Formula, Space group, Case, Method, Remark, Computed band gap [eV], observed
2H-WSSe, -, -, GW (G₀W₀@PBE), doubtful, 1.12, "WSSe (P3m1): optical gap = 1.89 eV (film, 1 layer, 4 K, reflectance contrast and photoluminescence)"
orthorhombic B3N2P, Imm2, sheared by +4.5% between the [001] and [100] axes, GW (G₀W₀@PBE), -, 1.76, -
MoSnS4, -, two-dimensional crystal, HSE06, -, 0.00, -
antifluorite Na2Se, Fm-3m, -, GW (G₀W₀@PBE), -, 3.55, -
Sc5AlIn2N8, P2, -1.5% biaxial strain in the (001) plane, mBJ, -, 2.27, -
Cd4HgS5, P63mc, -, r2SCAN, -, 0.90, -
monoclinic SnWO5, Pm, under biaxial strain of +1% in the (001) plane, PBE0@PBE, -, 2.74, -
γ-Li3AsO4, -, under biaxial strain of -0.75% in the (001) plane, PBE0@PBE, -, 6.85, -
cubic AgAl5Se8, F-43m, under biaxial strain of -1.5% in the (001) plane, HSE06@PBE, -, 1.38, -
rhombohedral CuZnO2, R-3m, at 12 gigapascals, HSE06, -, 0.00, -
monoclinic HfZrO4, Pc, -, GW (G₀W₀@PBE), -, 5.42, -
monoclinic PdNi3Sn4, Pm, under biaxial strain of +1% in the (100) plane, LDA, -, 0.00, -
trigonal ZrSnS3Se, P3m1, -1.5% uniaxial strain parallel to [1-100], HSE06@PBE, -, 1.04, -
K2TaNbO6, P4mm, -1.5% uniaxial strain along [100], GLLB-SC, -, 3.68, unstrained KTa0.5Nb0.5O3 (alloy): band gap = 3.6 eV
orthorhombic Mg7ZnO8, Cmmm, -2.25% uniaxial strain parallel to [100], LDA, -, 3.85, -
trigonal SrMg2CO, P3m1, under biaxial strain of -1.6% in the (10-10) plane, PBEsol, -, 0.00, -
SrNb2C2, P2/m, -, BLYP, -, 0.00, -
orthorhombic BaCaZr2O6, Imm2, -, HSE06@PBE, -, 5.61, -
tetragonal NaAlTe2, I4/mcm, at 1 gigapascals, r2SCAN, -, 1.75, -
cubic SrTiO3, Pm-3m, +1% uniaxial strain parallel to [001], GW (G₀W₀@PBEsol), -, 3.23, "unstrained SrTiO3 (cubic perovskite, Pm-3m): band gap = 3.25 eV"
Ti2PbC MAX phase, -, under biaxial strain of -1.5% in the (0001) plane, PBE, -, 0.00, -
monoclinic Sn3SiO8, C2/m, cell parameters taken from Ge3SiO8, HSE06, -, 5.30, -
parkerite-type Pd3Bi2Se2, -, under biaxial strain of +2% in the (010) plane, PBE, -, 0.00, "unstrained Pd3Bi2Se2 (C2/m): band gap = 0 eV (a metal, no gap)"
hexagonal WMoS4, P-6m2, under biaxial strain of -3% in the (0001) plane, GFN1-xTB (tight binding), doubtful: it relaxed to a cell whose proportions differ from the given one's by over 8%, 1.33, "unstrained WMoS4 (alloy, P63/mmc): band gap = 1.4 eV (photoluminescence at ambient conditions)"